Within HSE06, Cd2Zn3S4Te [R3m, No. 160] (at the lattice parameters of Mg2Zn3S4Te) is found to have a calculated smallest direct gap of 0.559 eV and a median optical transition energy E_med of 6.431 eV.
KRbSe2O8F2 [P1, No. 1] ((010) biaxial strain, ε = -1%) was studied in HSEsol, where its calculated smallest direct gap equals 5.196 eV.
Within evGW0@r²SCAN, barium zinc oxide (Ba2ZnO3) [Immm, No. 71] is found to have a calculated smallest direct gap of 2.142 eV.
Bi5SbS4Te5 [P3m1, No. 156] ((0001) biaxial strain, ε = -1%) was studied in r²SCAN+rVV10, where its calculated smallest direct gap equals 0.397 eV.
Within DD-RSH-CAM, B2Br3I3 [Pm, No. 6] (under an applied pressure of 2 GPa) is found to have a calculated smallest direct gap of 4.858 eV.
Within r²SCANh, BaSrAl4S4Se4 [C222, No. 21] is found to have a calculated smallest direct gap of 4.453 eV.
C14H4S12 [P21, No. 4] (uniaxial strain ∥ [100]: -0.8%) was studied in mBEEF, where its calculated smallest direct gap equals 1.733 eV.
GaAlPAs [P3m1, No. 156] ((0001) biaxial strain, ε = +3%) was studied in HSE06, where its calculated smallest direct gap equals 1.546 eV and its hole effective mass (harmonic mean over directions) equals 0.329 m0.
Within r²SCAN+D3(BJ), rhombohedral Bi2Se3 [R-3m] (-1.5% uniaxial strain along [1-100]) is found to have a calculated smallest direct gap of 0.651 eV. In experiments on unstrained Bi2Se3 (rhombohedral tetradymite, R-3m), the band gap is 0.22 eV (10 K, luminescence).
Within HSE06, Al2InAs3 [Cmc21] (+0.75% uniaxial strain along [001]) is found to have a calculated smallest direct gap of 1.928 eV, an elastic strain energy of 0.560 meV atom⁻¹ and a uniaxial stress (tension positive) of 0.974 GPa.
C14H12N2S4 [P-1, No. 2] (under an applied pressure of 2 GPa) was studied in TASK, where its calculated smallest direct gap equals 1.036 eV.
Within LDA (VWN), sodium indium bismuth chloride (Na2InBiCl6) [R3, No. 146] (at the lattice parameters of Na2InBiBr6) is found to have a calculated smallest direct gap of 3.002 eV.